First-principles data

[DFT-r2SCAN] Hf3ZrMoWN6 (#146), under biaxial strain of +1.2% in the (0001) plane: density of states within about 0.4 eV of the Fermi level = 0.413 states/eV per atom, energy relative to the unstrained cell = 4.955 meV/atom, mean in-plane stress, positive in tension = 5.580 GPa
[DFT-PBEsol] zirconium tantalum carbide (ZrTa4C5) (#12), under biaxial strain of +0.8% in the (001) plane: density of states within about 0.2 eV of the Fermi level = 0.288 states/eV per atom, energy relative to the unstrained cell = 3.194 meV/atom, mean in-plane stress, positive in tension = 5.539 GPa
[MS2] NbMoCSi (#160), under biaxial strain of -3.6% in the (11-20) plane: density of states within about 0.2 eV of the Fermi level = 0.721 states/eV per atom, mean Fermi velocity = 3.810 10⁵ m/s
[PBE+D3(BJ)] In4Te2SeS (P3m1): formation energy = -0.4 eV per atom
[r2SCAN+D3(BJ)] GaBNAs (#187): volume = 18 Å³ per atom
[DFT-PBE] indium aluminum arsenide (In3Al2As5) (#8), under biaxial strain of +1.5% in the (100) plane: longest distance from As to its first shell of neighbours = 2.714 Å, strain normal to the (100) plane = -0.982 %
[GFN1-xTB (tight binding)] NbS2 (niobium disulfide), free-standing 2D crystal, biaxial in-plane strain ε = +1.5%: lowest optical phonon at the zone centre (negative if imaginary) = 177.9 cm⁻¹
[DFT-r2SCAN] wurtzite gallium arsenide (#186), uniaxial [11-20] strain of -2.25%: calculated band gap = 0.9 eV [measured: unstrained GaAs (phase not stated): band gap 1.4 eV (direct, absorption edge)]
[DFT-PBEsol] MoReS2Te2 (Imm2), -1% biaxial strain in the (010) plane: volume = 21 Å³ per atom
[DFT-PBEsol] SrScSn2Si2 (Amm2), -1% biaxial strain in the (001) plane: longest distance from Sn to its first shell of neighbours = 3.595 Å, strain normal to the (001) plane = 0.880 %
[DFT (LDA)] Ag-Al compound AgAl (#166): elastic constant C13 = 79.06 GPa, elastic constant C33 = 228.4 GPa, elastic constant C44 = 35.08 GPa, Poisson's ratio (Hill average) = 0.373, longitudinal speed of sound in a polycrystal = 4.768 km/s, transverse speed of sound in a polycrystal = 2.147 km/s
[GFN1-xTB (tight binding)] indium gallium phosphide (In3Ga2P5) (#160), ε = +1.5% along [11-20], all other strain components zero: energy relative to the unstrained cell = 1.866 meV/atom, uniaxial stress, positive in tension = 1.619 GPa
[DFT-PBE] Ga2AlAs2P (#119) (remark: doubtful): mean electronic relative permittivity = 11.60, long-wavelength refractive index (mean over directions) = 3.406
[DFT-r2SCAN] Sn2Si2CGe3 (#35) (remark: doubtful: it includes the strain energy of another functional's geometry): formation energy = 0.3 eV per atom
[vdW-DF-cx] SrSnO3 (P4/mbm): formation energy = -2.5 eV per atom
[HSE06@PBE] Ga5P2As3 (#44), uniaxial [010] strain of -1%: calculated smallest direct gap = 1.815 eV [measured: unstrained GaAs0.6P0.4 (alloy, F-43m): band gap 1.91 eV (300 K)]
[PBEsol+SOC] face-centered cubic cobalt: net magnetic moment = 1.7 μB per atom [measured: saturation moment per atom 1.7 μB (close-packed cubic)]
[DFT-PBE] RuZr2N3 (P-3m1): density = 8.042 g/cm³, mean distance to the nearest neighbour = 2.219 Å, lattice constant a = 3.290 Å, lattice constant c = 7.173 Å, mean distance from the Ru site to its 6 nearest neighbours = 2.153 Å
[DFT-PBEsol] Ni4HCl (#10): net magnetic moment = 0.3 μB per atom
[DFT-PBE] cesium indium hafnium oxide (CsInHf2O6) (#123), at 6 GPa: calculated band gap = 0.3 eV
[DFT-r2SCAN] AgInW2O8 (silver indium tungstate) (#13), under biaxial strain of -2.4% in the (001) plane: energy relative to the unstrained cell = 8.968 meV/atom, mean in-plane stress, positive in tension = -4.592 GPa
[DFT-PBE] Zr3Nb3C2N4 (#99), under biaxial strain of +1.5% in the (001) plane: lattice constant a = 3.246 Å, lattice constant c = 13.58 Å, density = 7.338 g/cm³, mean distance to the nearest neighbour = 2.232 Å, shortest distance from Zr to its first shell of neighbours = 2.238 Å, longest distance from Zr to its first shell of neighbours = 2.332 Å
[DFT-PBEsol] trirutile-type lithium hexafluorotitanate: calculated smallest direct gap = 4.617 eV
[PBE+D3(BJ)] BiSbSeTe2 (P21/m), +1.6% biaxial strain in the (010) plane: energy relative to the unstrained cell = 3.257 meV/atom, mean in-plane stress, positive in tension = 1.003 GPa